Simulation summary

formula & symmetry & method & remark & result & experiment \\
\hline
TiVH & P4/nmm, No. 129 & r²SCAN & - & largest atomic moment 0.98 μB; magnetisation 0.00 T; size of the spin polarisation at Fermi level 0.0 %; lead of parallel spins over the best other order -24 meV per magnetic atom & - \\
FeBr$_{3}$ & R$\bar{3}$, No. 148 & r²SCAN+U & - & largest atomic moment 4.01 μB; magnetisation 0.00 T; lead of parallel spins over the best other order -4 meV per magnetic atom & ordered moment 4.9 μB (single crystal, for Fe, 4.8 K, single-crystal neutron diffraction) \\
CsCl-type FeRh & - & r²SCAN & - & largest atomic moment 3.43 μB; magnetisation 1.92 T; size of the spin polarisation at Fermi level 82 %; lead of parallel spins over the best other order 56 meV per magnetic atom & ordered moment 3.2 μB (CsCl type, for Fe, ferromagnetic phase, above transition, neutron diffraction), saturation moment per atom 1.85 μB (CsCl-type, polycrystal, 52.0 at.% Rh; high-temperature ferromagnetic phase, extrapolated to 0 K, magnetization) \\
RbV$_{3}$O$_{6}$ & P$\bar{1}$, No. 2 & r²SCAN+U & the magnetic order is undecided & largest atomic moment 1.38 μB; magnetisation 0.31 T; lead of parallel spins over the best other order 0.0 meV per magnetic atom & - \\
Sc$_{6}$NiSi$_{3}$ & P6$_{3}$/m, No. 176 & r²SCAN & - & largest atomic moment 0.37 μB; magnetisation 0.00 T; size of the spin polarisation at Fermi level 0.0 %; lead of parallel spins over the best other order -8 meV per magnetic atom & - \\
Y$_{2}$Co$_{12}$Ni$_{5}$ & C2/m, No. 12 & r²SCAN & - & largest atomic moment 1.95 μB; magnetisation 1.13 T; size of the spin polarisation at Fermi level 57 %; lead of parallel spins over the best other order 84 meV per magnetic atom & - \\
KNiCl$_{3}$ & Pnma, No. 62 & r²SCAN+U+rVV10 & - & largest atomic moment 1.65 μB; magnetisation 0.00 T; lead of parallel spins over the best other order -109 meV per magnetic atom & - \\
CsCrVF6 & Imma & r²SCAN+U & - & largest atomic moment 2.50 μB; magnetisation 0.49 T; size of the spin polarisation at Fermi level 100 %; lead of parallel spins over the best other order 5 meV per magnetic atom & - \\